DFT results

With G0W0 from r2SCAN, we obtain for CaFe2O4-type SrY₂O₄ (start: r²SCAN) a minimum direct G0W0 band gap (r2SCAN starting point) of 6.10 eV and a difference between the direct and fundamental band gaps (G0W0 from r2SCAN) of 0.00 eV. Experiment gives SrY2O4 (Pnma) a band gap of 6.1 eV (vacuum-ultraviolet reflectance).